At the HSE06 level, Cd4S6SeZn3 [R3m] (external pressure of 1 GPa) shows a volume of 23.1 Å³ per atom. At the LDA level, S2Sc2Se [Immm] (uniaxial strain ∥ [001]: +1%) shows a volume of 21.5 Å³ per atom. At the PET-MAD-S 1.6+D3(BJ) (machine-learned potential) level, Ca2ClFAt2 [P-4m2] shows a volume of 28.8 Å³ per atom. At the HSE06 level, SrAuF5 [P-1] shows a volume of 18.8 Å³ per atom. At the AM05 level, AgAlTe2 [I-42d] (-1.6% biaxial strain in the (110) plane) shows a volume of 29.7 Å³ per atom. Experiment gives unstrained AgAlTe2 (I-42d) a volume of 29.31 Å³/atom (diffraction). According to r2SCAN, Co2AuCu [P4/mmm] has a volume of 12.9 Å³ per atom. According to PBEsol, Ni8Re [I4/mmm] has a volume of 10.8 Å³ per atom. According to PET-OMAD-S+D3(BJ) (machine-learned potential), LiMgO4V [Cmcm] (external pressure of 2.5 GPa) has a volume of 10.2 Å³ per atom. Experiment gives LiMgO4V (Cmcm) at ambient pressure a volume of 10.80 Å³/atom (293 K, diffraction). According to PBEsol, CdCl6CsGa [P312] has a volume of 31.3 Å³ per atom. At the GFN1-xTB (tight binding) level, Ge3Si11 [R3m] (uniaxial strain ∥ [1-100]: +1.6%) shows a volume of 22.6 Å³ per atom. According to MACE-MPA-0+D3(BJ) (machine-learned potential), CdAlSbSe [R3m] (-1% biaxial strain in the (0001) plane) has a volume of 28.1 Å³ per atom. According to PBEsol, CoSiTa [F-43m] has a volume of 14.5 Å³ per atom. According to r2SCAN, B4NiZr [Cmmm] has a volume of 8.9 Å³ per atom. At the PET-MAD-S 1.6+D3(BJ) (machine-learned potential) level, Hf2PtS2Se2Te2 [Cm] shows a volume of 24.6 Å³ per atom. At the r2SCAN level, B2 TiAl [Pm-3m] shows a volume of 16.0 Å³ per atom. According to PET-OMAD-S (machine-learned potential), SnZr2 [I4/mmm] has a volume of 21.8 Å³ per atom. According to PBEsol, Hf2SiGeO8 [I-4m2] has a volume of 11.1 Å³ per atom. At the HSE06 level, GeHfMo [Pnma] (under biaxial strain of -0.5% in the (010) plane) shows a volume of 16.9 Å³ per atom. According to HSE06+D3(BJ), ordered As0.5P1.5Bi [Cm] has a volume of 23.7 Å³ per atom. At the mBEEF level, GeHgIn2Sr [I4mm] (under biaxial strain of -0.8% in the (110) plane) shows a volume of 26.3 Å³ per atom. At the r2SCAN level, HfTa [Fd-3m] shows a volume of 19.8 Å³ per atom. According to MS-PBEl, CoP2RhY [I-4m2] (remark: not the ground state) has a volume of 14.8 Å³ per atom. At the PET-OMat-S (machine-learned potential) level, BTi2 [R-3m] shows a volume of 14.3 Å³ per atom. At the r2SCAN level, Rb2I2BrCl [Cm] shows a volume of 43.8 Å³ per atom.